First-principles data

Formula; Space group; System; Theory; Remark; Result; measured
rhombohedral Zr5C4; R-3m; -; PET-OMAD-S (machine-learned potential); -; "Hill shear modulus 61.61 GPa; polycrystalline Young's modulus (Hill) 163.8 GPa; elastic stiffness constant C11 312.5 GPa; elastic stiffness constant C12 98.51 GPa; elastic stiffness constant C13 94.82 GPa; elastic stiffness constant C33 249.7 GPa"; -
PbFCl-type LaSF; -; Br replacing F, 12.5% Br; AM05; -; "calculated largest energy gap near the Fermi level 1.107 eV; calculated energy gap between occupied and unoccupied states 1.107 eV"; undoped LaSF (P4/nmm): band gap = 2.8 eV (optical absorption edge)
Hf2TiSe2Te4; -; neutral Ti-on-Te antisite (next to 3 Hf) in a sheet, 27-atom cell, from the pure elements; HSE06; doubtful: it includes the strain energy of another functional's geometry; defect formation energy 3.89 eV; -
MgPSe3; -; Si substituting for P in a sheet, 25% Si; HSE06; -; "calculated largest energy gap near the Fermi level 3.050 eV; calculated energy gap between occupied and unoccupied states 0.000 eV"; -
michenerite (PdBiTe); -; neutral H at an interstitial site, 24-atom cell, from the pure elements; r2SCAN+rVV10; doubtful: it includes the strain energy of another functional's geometry; defect formation energy 0.55 eV; -
tetragonal LaZn2Al2; I4/mmm; Hg replacing Al, 1 in 10; r2SCAN; -; substitutional energy 0.43 eV; -
triclinic InSe3; P1; Bi replacing Se (site 6 of 6), 8.33% Bi; HLE16; doubtful: the cells may differ in a second way, such as a distortion that only some of them made, so their differences needn't come from the stated change; calculated largest energy gap near the Fermi level 0.369 eV; -
tetragonal BaSr8Ca4(100) surface; I4/m; 7.4 Å film; SOGGA; doubtful: it includes the strain energy of another functional's geometry; surface formation energy 0.48 J/m2; -
trigonal HgPo; P3_121; -; optPBE-vdW; -; "calculated largest energy gap near the Fermi level 0.345 eV; calculated energy gap between occupied and unoccupied states 0.345 eV"; -
beta-Ca3N2(10-10) surface; -; 5.3 Å film; HSE06; -; valence band maximum below the vacuum level 2.71 eV; -
tetragonal Cs2PdCuCl6; I4/mmm; neutral native Cs interstitial, 30-atom cell, from the pure elements; r2SCAN; -; defect formation energy 0.21 eV; -
two-layer pseudowollastonite (CaSiO3); C2/c; Bi substituting for Si (site 1 of 2), 1 in 6; evGW0@r2SCAN; -; calculated energy gap between occupied and unoccupied states 3.676 eV; -
cubic FeNi3S4; P-43m; -; r2SCAN; doubtful; cell length a 5.143 angstrom; -
tetragonal CaNi4Si2; P4_2/mnm; -; HSE06; -; calculated band gap Eg 0.00 eV; -
hexagonal Ni2SnSb; P-6m2; neutral Sn-site vacancy, 32-atom cell; mBEEF; -; mean density of states in a window of roughly ±0.4 eV centred on EF 0.508 states/eV per atom; -
hexagonal V2SiN2S2; P-6m2; -; r2SCAN; -; volume 11.5 Å3/atom; -
trigonal Cd4Hg2S5Se; P3m1; neutral Cd-site vacancy (site 4 of 4), 36-atom cell; r2SCAN; doubtful: the moment doesn't fit the electron count, so bands are partly filled on this k-mesh; "total spin magnetic moment of the cell 0.987 μB; largest local magnetic moment (spin contribution) 0.145 μB"; -
rhombohedral BaCu; R-3m; neutral Cu-site vacancy, 28-atom cell, Ba-rich; HSE06; doubtful: it includes the strain energy of another functional's geometry; defect formation energy 0.38 eV; -
trigonal NiCu3Al6; P3m1; -; r2SCAN; -; calculated band gap Eg 0.00 eV; -
Sc6ZrSe8; I4/mmm; neutral Zr interstitial, 30-atom cell, from the pure elements; HSE06; doubtful: it includes the strain energy of another functional's geometry; defect formation energy 0.46 eV; -
rhombohedral HfZn3Ga3; R-3m; -; r2SCAN+SOC; -; mean density of states in a window of roughly ±0.4 eV centred on EF 0.263 states/eV per atom; -
trigonal Ba3Cu4P4; P-3m1; Sr replacing Ba (site 2 of 2), 1 in 9; r2SCAN; -; substitutional energy -0.13 eV; -
tetragonal Sn3AsTe2(110) surface; I4/mmm; 12.1 Å film; PBEsol; doubtful; mean density of states in a window of roughly ±0.2 eV centred on EF 0.446 states/eV per atom; -
monoclinic AgAuB2O4; C2; -; MACE-MPA-0+D3(BJ) (machine-learned potential); -; formation energy per atom -1.47 eV atom⁻¹; -
orthorhombic Nb2Pd3; Fmmm; -; PBEsol; -; mean density of states in a window of roughly ±0.4 eV centred on EF 0.729 states/eV per atom; -
fergusonite LaNbO4; -; Se replacing Nb, 1 in 4; HSE06; -; "cell length a 7.394 angstrom; unit cell dimension b 11.63 angstrom; unit-cell parameter c 5.227 angstrom; average distance from the impurity site to the 4 nearest atoms 1.770 angstrom; change in average atomic volume 0.442 %"; -
monoclinic Fe2P2O7(010) surface; C2/m; 8.0 Å film; r2SCAN+rVV10; doubtful: the cells may differ in a second way, such as a distortion that only some of them made, so their differences needn't come from the stated change; CBM depth below vacuum 3.42 eV; -
tetragonal Nb2CrMn; P4/mmm; neutral Nb-site vacancy, 32-atom cell; PBEsol; -; mean density of states in a window of roughly ±0.4 eV centred on EF 1.012 states/eV per atom; -
Y2PtSi3; P6/mmm; -; BEEF-vdW; -; mean density of states in a window of roughly ±0.4 eV centred on EF 0.339 states/eV per atom; -
rhombohedral Al4NP3(11-20) surface; R3m; 5.5 Å film; HSE06; -; calculated band gap Eg 1.30 eV; -
orthorhombic MgMnZn6(010) surface; Amm2; 12.4 Å film; BEEF-vdW; -; "mean density of states in a window of roughly ±0.2 eV centred on EF 0.464 states/eV per atom; near-EF spin polarization -22.37 %; largest local magnetic moment (spin contribution) 2.908 μB"; -
Ta2N; P-31m; -; mBEEF; -; mean density of states in a window of roughly ±0.2 eV centred on EF 0.324 states/eV per atom; -